DFT results

DFT-PBEsol run on CuO (P3m1) finished: electronic density of states near the Fermi level (within about 0.4 eV) = 1.099 states/eV per atom
PBEsol+SOC run on calcium silver zinc silicide CaAgZnSi₂ (I-4m2, tetragonal), biaxially strained by +1.5% in the (001) plane finished: calculated bandgap = 0.00 eV
MACE-MPA-0 (machine-learned potential) run on scandium titanium tin nitride ScTiSnN (P6₃mc, hexagonal) (remark: without LO-TO splitting) finished: highest Γ-point phonon frequency = 405 cm⁻¹
DFT-PBEsol run on Sc₂VPO₈ (I-4m2, tetragonal) finished: maximum zone-centre phonon frequency ω_max of the modelled cell = 1028 cm⁻¹, formation energy referenced to the I41/amd phases of ScVO₄ and ScPO₄ = 6.864 meV/atom, hole eff. mass (directional harmonic avg.) = 5.167 m0, Hill-averaged shear modulus GH = 66.33 GPa, isotropic Young's modulus in the Voigt–Reuss–Hill (VRH) scheme = 175.0 GPa, polycrystalline Poisson's ratio ν (Hill average) = 0.319
WC run on intermetallic CaAg₂Ga₄ (I4/mmm, tetragonal) finished: electronic density of states near the Fermi level (within about 0.2 eV) = 0.438 states/eV per atom
CHGNet 0.3.0 (machine-learned potential) run on Mg2EuAs2 (P-3m1), -1.5% biaxial strain in the (0001) plane, other dimensions held finished: energy relative to the unstrained structure = 4.256 meV/atom, mean in-plane stress (negative in compression) = -1.984 GPa
PBEsol+SOC run on intermetallic VAu₅ (P2/m, monoclinic) finished: electronic density of states near the Fermi level (within about 0.4 eV) = 0.712 states/eV per atom, maximum local spin moment = 2.257 μB, max. abs. orbital moment on a single atom = 0.066 μB
DFT (r2SCAN) run on BaBi2Al2O7 (R32), +1.5% biaxial strain in the (0001) plane, other dimensions held (remark: without LO-TO splitting) finished: highest Γ-point phonon frequency = 937 cm⁻¹
DFT-PBEsol run on intermetallic Hf₂ZrGa₃Al₆ (Fmmm, orthorhombic) finished: electronic density of states near the Fermi level (within about 0.4 eV) = 0.314 states/eV per atom, Hill-averaged shear modulus GH = 87.65 GPa, isotropic Young's modulus in the Voigt–Reuss–Hill (VRH) scheme = 208.9 GPa, maximum zone-centre phonon frequency ω_max of the modelled cell = 339.1 cm⁻¹, formation energy referenced to the I4/mmm phases of HfGaAl₂ and ZrGaAl₂ = -0.010 meV/atom, polycrystalline Poisson's ratio ν (Hill average) = 0.192
DFT (r2SCAN) run on bismuth tantalate (I4₁/a, tetragonal) finished: static εr = 37.9; vs observed: BiTaO4 (phase not stated): static permittivity = 43.5 (ceramic, at microwave frequency)
DFT (LDA) run on intermetallic RhSn₂ (I4/mcm, tetragonal) finished: mean atomic volume = 19.0 Å3/atom; vs observed: volume = 19.37 Å³/atom (diffraction)
r2SCAN+D4 run on BAl₂N₃ (Cc, monoclinic), +2% equibiaxial strain in (100), other strain components zero finished: average high-frequency dielectric constant = 4.543, long-wavelength refractive index n∞ averaged over polarisation directions = 2.131
PET-OMAD-S (machine-learned potential) run on intermetallic CaAl₂La (Fm-3m, cubic) finished: ΔHf = -0.30 eV/atom
hybrid DFT (HSE06) run on Ba₂RuBO₆ (Fm-3m, cubic) (remark: not the ground state) finished: ΔHf = -1.57 eV/atom
PET-OMat-S (machine-learned potential) run on MoSn₃S₆Se₂ (C2/m, monoclinic) (remark: without LO-TO splitting) finished: highest Γ-point phonon frequency = 289 cm⁻¹
PET-OMAD-S (machine-learned potential) run on intermetallic TiNbRu₄Al₂ (P4/mmm, tetragonal) finished: mean atomic volume = 14.0 Å3/atom
DFT-PBEsol run on Cu3Co (Pmmm) finished: average band velocity magnitude at EF = 3.054 10⁵ m/s, degree of spin polarisation around EF = -62.58 %, Hill-averaged shear modulus GH = 69.52 GPa, isotropic Young's modulus in the Voigt–Reuss–Hill (VRH) scheme = 185.0 GPa, polycrystalline Poisson's ratio ν (Hill average) = 0.331, speed of sound (longitudinal, polycrystalline) = 5.425 km/s
r2SCAN+rVV10 run on ruthenium aluminum chloride RuAlCl₆ (R-3m, rhombohedral), ε_[0001] = -1%, uniaxial (remark: not the ground state; doubtful: the run may have ended in a false, metastable or unconverged electronic or spin state) finished: maximum zone-centre phonon frequency ω_max of the modelled cell = 426.4 cm⁻¹
G0W0+BSE run on YAuSe2 (C2/m) finished: index of refraction at 589 nm (excitons included) = 2.874
hybrid DFT (HSE06) run on hafnium scandium nitride Hf₃ScN (Cmcm, orthorhombic) finished: mean atomic volume = 18.6 Å3/atom
BEEF-vdW run on Pb2CdSe2Te (P3m1) finished: bulk elastic modulus = 43 GPa
hybrid DFT (HSE06) run on Ga2AsSb (I-42d) finished: cell length a = 5.915 angstrom, cell length c = 11.79 angstrom, crystal density = 5.414 g/cm^3, average nearest-neighbor distance ⟨dNN⟩ = 2.520 angstrom, average distance between As and its 4 nearest neighbours = 2.478 angstrom
MACE-MPA-0 (machine-learned potential) run on lithium scandium niobium oxide LiSc₂NbO₆ (R3, rhombohedral) finished: bulk elastic modulus = 92 GPa
MACE-MPA-0 (machine-learned potential) run on barium rhodium arsenide BaRh₂As (R-3m, rhombohedral) finished: lowest optical-branch frequency at the BZ center (negative for an imaginary mode) = 47.83 cm⁻¹
HSEsol run on barium aluminum tin oxide BaAl₂SnO₆ (P-3m1, trigonal) finished: calculated smallest direct gap = 3.102 eV
DFT-PBEsol run on CoAl4 (R-3m) finished: mean atomic volume = 14.5 Å3/atom
DD-RSH-CAM run on strontium aluminum gallium sulfide SrAlGaS₄ (I222, orthorhombic) finished: calculated bandgap = 5.34 eV
DFT (r2SCAN) run on CsBa2TaO5 (Immm) finished: calculated bandgap = 3.63 eV
HSE06+BSE run on BaGeAs₂O₈ (C2/m, monoclinic), biaxially strained by -1% in the (001) plane finished: EB of the lowest-lying direct exciton = 0.721 eV, first bright exciton energy EX = 4.562 eV, index of refraction at 589 nm (excitons included) = 1.846
DFT-PBEsol run on RhNiCuAl3 (Amm2) finished: lowest optical-branch frequency at the BZ center (negative for an imaginary mode) = 111.3 cm⁻¹
PET-OMat-S (machine-learned potential) run on strontium magnesium sulfide Sr₂MgS₃ (P-3m1, trigonal) finished: lowest optical-branch frequency at the BZ center (negative for an imaginary mode) = 84.44 cm⁻¹
DFT-PBEsol run on Ta₆CN₂ (P-31m, trigonal) finished: elastic constant C33 = 495.2 GPa, elastic constant C44 = 168.4 GPa, polycrystalline Poisson's ratio ν (Hill average) = 0.290, speed of sound (longitudinal, polycrystalline) = 5.601 km/s, speed of sound (shear waves, polycrystal) = 3.047 km/s, θD from the mean sound velocity = 427.7 K